MgAu6Sb [Fm-3m] / r2SCAN+rVV10 / magnetic moment 0.00 μB/atom
CsZn2AuSe3 [P2221] / DFT-r2SCAN / magnetic moment 0.00 μB/atom
beta-ZrNI / DFT-HSE06 / calculated band gap 1.45 eV
Cs2HgCl4 [C2221] / r2SCAN+rVV10 / volume 35.3 Å³/atom [experiment: Cs2HgCl4 (Pnma): volume 35.14 Å³/atom (diffraction)]
ZrCoInGa4 [P4/mmm] / DFT-r2SCAN / density 7.66 g/cm³ / energy above competing phases 34 meV/atom / cohesive energy 3.79 eV/atom / states at Fermi level 0.34 per eV per atom
CuPaPuO5 [R3m] / the learned potential PET-OMATPES, at its own relaxed structure and not DFT's / volume in a learned potential, at its own relaxed structure 15.37 Å³ per atom / formation energy in a learned potential, at its own relaxed structures -2.913 eV per atom / energy above rivals in a learned potential, at its own relaxed structures 231 meV per atom
NaTcO(AsO4) [C2/c] / DFT-r2SCAN / density 4.67 g/cm³ / energy above competing phases -21 meV/atom / cohesive energy 4.72 eV/atom
NiPt3S4 [P42/m] / DFT-r2SCAN / bulk modulus 157 GPa
FeP2O6 [I-42m] / DFT-r2SCAN / formation energy -2.09 eV/atom
Mn2Fe2Se5 [Cm] / DFT-r2SCAN / calculated band gap 0.06 eV
VCrH4 [I41/amd] / DFT-r2SCAN / volume 6.4 Å³/atom
ZnFe2TcO6 [R3] / r2SCAN+U / formation energy -1.69 eV/atom
LiCaZr2F11 [C2/m] / DFT-r2SCAN / formation energy -3.95 eV/atom
K2CoVO4(OH) [P21] / r2SCAN+U / volume 15.9 Å³/atom
Cd2Ga3CrO8 [R-3m] / r2SCAN+U / volume 11.4 Å³/atom
YTa2 [Fd-3m] / DFT-PBE / magnetic moment 0.00 μB/atom